Computed values

We ran DFT (LDA) on polar orthorhombic HfO2 (space group 29) with cation-site Er at 6.25% and compensating O vacancies on 1.56% of the O sublattice (zero stress, one Hf30Er2O63 SQS supercell, coherent switching path through the t-phase) (remark: not checked against measurements; the tetragonal structure is distorted) and found that its energy barrier for polarization reversal is 60.4 meV per formula unit, its energy of the switched state relative to the initial state, with the dopant sites unchanged is 14.2 meV per formula unit and its spontaneous polarization Ps (half the switched charge along c) is 52.0 μC/cm2.
As measured, BaAu2 (P6/mmm) has a = 4.804, c = 4.119 Å. When BaAu2 (P6/mmm, no. 191) is calculated with DFT-PBEsol, the a is 4.783 Å and the unit-cell edge length c is 4.110 Å.